## ThPd2Si2 in I4/mmm, no. 139, Ni_Pd, 1 of 10 replaced
r2SCAN results
a-axis length: 4.208 Å
cell parameter along the c axis: 9.961 Å
average bond length at the dopant site (4 nearest neighbors): 2.381 Å
change in cell volume per atom: -1.069 %

## Ti2NbN3 in P-3m1, no. 164, S_N (next to 6 Ti), 1 of 12 replaced
PBE results
a-axis length: 3.088 Å
cell parameter along the c axis: 7.599 Å
average bond length at the dopant site (6 nearest neighbors): 2.375 Å
change in cell volume per atom: 4.615 %

## BaAg5 in P6/mmm, no. 191, Zn_Ag (6-fold site), 6.67% Zn doping, -0.8% biaxial strain in the (0001) plane
PBEsol results
a-axis length: 5.687 Å
cell parameter along the c axis: 4.557 Å
average bond length at the dopant site (6 nearest neighbors): 2.761 Å
change in cell volume per atom: -1.181 %

## C54 titanium disilicide in Fddd, no. 70, Hf_Ti, 1 of 12 replaced
PBE results
a-axis length: 4.826 Å
cell parameter along the b axis: 8.296 Å
cell parameter along the c axis: 8.598 Å
average bond length at the dopant site (10 nearest neighbors): 2.741 Å
change in cell volume per atom: 1.301 %

## SiS2-type beryllium dibromide
PBE+D3(BJ) results
a-axis length: 5.516 Å
cell parameter along the b axis: 10.44 Å
cell parameter along the c axis: 5.516 Å
measured: a = 5.569, b = 10.405, c = 5.543 Å (diffraction, on the paper's own axes)

## t-zirconium oxide, Nb_Zr, 1 of 8 replaced
PBE results
a-axis length: 3.619 Å
cell parameter along the c axis: 5.252 Å
average bond length at the dopant site (4 nearest neighbors): 2.008 Å
change in cell volume per atom: -0.767 %

## SnSi3 in Fmm2, no. 42
PBEsol results
a-axis length: 4.015 Å
cell parameter along the b axis: 9.613 Å
cell parameter along the c axis: 10.17 Å
ρ: 3.436 g cm⁻³
average nearest-neighbor distance: 2.413 Å
minimum interatomic distance excluding H atoms: 2.368 Å

## In3As2Sb in Pm, no. 6, Te_Sb (site 1 of 2), 1 of 4 replaced
PBE results
a-axis length: 7.820 Å
cell parameter along the b axis: 4.500 Å
cell parameter along the c axis: 11.00 Å
average bond length at the dopant site (4 nearest neighbors): 2.952 Å
change in cell volume per atom: 1.384 %

## Ta3CN2 in P-6m2, V substituting for Ta (next to 6 N), 1 in 12
PBE results
a-axis length: 2.974 Å
cell parameter along the c axis: 8.606 Å
average bond length at the dopant site (6 nearest neighbors): 2.198 Å
change in cell volume per atom: -1.456 %

## ZrTiCoSi2 in I-4m2, no. 119, Mn_Zr, 1 of 5 replaced
PBEsol results
a-axis length: 3.740 Å
cell parameter along the c axis: 10.61 Å
average bond length at the dopant site (16 nearest neighbors): 3.059 Å
change in cell volume per atom: -0.738 %

## YSc4N5 in I4/m, no. 87
PBEsol results
a-axis length: 7.198 Å
cell parameter along the c axis: 4.571 Å
ρ: 4.751 g cm⁻³
average nearest-neighbor distance: 2.214 Å
mean separation ⟨d⟩ between scandium and its 6 closest neighbors: 2.269 Å

## CoNiSi in Pnma, no. 62
PBEsol results
a-axis length: 4.916 Å
cell parameter along the b axis: 3.650 Å
cell parameter along the c axis: 6.984 Å
ρ: 7.723 g cm⁻³
average nearest-neighbor distance: 2.284 Å
shortest interatomic distance: 2.278 Å
measured: a = 4.964 Å (powder, Guinier X-ray diffraction, on the paper's own axes)

## Al3InP4 in P-43m, no. 215
PBEsol results
a-axis length: 5.569 Å

## Zn3S2Se in P3m1, no. 156, In_Zn (site 6 of 6), 1 of 18 replaced
r2SCAN results
a-axis length: 3.886 Å
cell parameter along the c axis: 19.34 Å
average bond length at the dopant site (4 nearest neighbors): 2.666 Å
change in cell volume per atom: 2.359 %

## shcherbinaite (vanadia)
r2SCAN results
a-axis length: 3.550 Å
cell parameter along the b axis: 11.59 Å
cell parameter along the c axis: 4.273 Å
ρ: 3.437 g cm⁻³
average nearest-neighbor distance: 1.697 Å
shortest interatomic distance: 1.590 Å
measured: a = 11.51, c = 4.37 Å (single crystal, on the paper's own axes), density = 3.35 g/cm³ (298 K)

## nickel monoaluminide (NiAl) in Cmmm, no. 65, with +1.6% equibiaxial strain applied parallel to (110)
PBEsol results
a-axis length: 4.006 Å
cell parameter along the b axis: 4.113 Å
cell parameter along the c axis: 2.909 Å

## InGaAs2 in P3m1, Al substituting for Ga, 1 in 9
PBEsol results
a-axis length: 4.144 Å
cell parameter along the c axis: 6.846 Å
average bond length at the dopant site (4 nearest neighbors): 2.498 Å
change in cell volume per atom: 0.053 %

## TiPtSi2 in Pmn21, no. 31
PBEsol results
a-axis length: 4.022 Å
cell parameter along the b axis: 5.559 Å
cell parameter along the c axis: 5.069 Å
ρ: 8.766 g cm⁻³
average nearest-neighbor distance: 2.542 Å
shortest interatomic distance: 2.522 Å

## Ti2ZrSSe5 in P3m1, no. 156, Bi_Se (site 3 of 5), 20% Bi doping
PBE+D3(BJ) results
a-axis length: 3.542 Å
cell parameter along the c axis: 18.41 Å
average bond length at the dopant site (3 nearest neighbors): 3.026 Å
change in cell volume per atom: 4.008 %

## SnSSe, free-standing 2D crystal
PBE results
a-axis length: 3.785 Å
average nearest-neighbor distance: 2.657 Å
out-of-plane distance between the outermost atoms: 3.073 Å
mean separation ⟨d⟩ between tin and its 6 closest neighbors: 2.672 Å

## copper cobalt sulfide (CuCo2S4) in I41/amd, no. 141, Ag_Cu, 1 of 4 replaced
PBEsol results
a-axis length: 6.640 Å
cell parameter along the c axis: 9.409 Å
average bond length at the dopant site (4 nearest neighbors): 2.361 Å
change in cell volume per atom: 2.204 %

## hcp Ag in P63/mmc
PBEsol results
a-axis length: 2.869 Å
cell parameter along the c axis: 4.685 Å
ρ: 10.73 g cm⁻³
average nearest-neighbor distance: 2.869 Å
shortest interatomic distance: 2.869 Å
measured: a = 2.93, c = 4.79 Å (diffraction); Ag (Fm-3m): density = 10.51 g/cm³ (hammered)

## GaAlSb2 in R3m, no. 160, As_Sb (next to 1 Al and 3 Ga), 1 of 32 replaced
PBE results
a-axis length: 4.388 Å
cell parameter along the c axis: 21.49 Å
average bond length at the dopant site (4 nearest neighbors): 2.548 Å
change in cell volume per atom: -0.672 %

## inverse Heusler Mn2RuSi
PBEsol results
remark: doubtful
a-axis length: 5.718 Å
ρ: 8.491 g cm⁻³
average nearest-neighbor distance: 2.476 Å
shortest interatomic distance: 2.476 Å
measured: a = 5.826 Å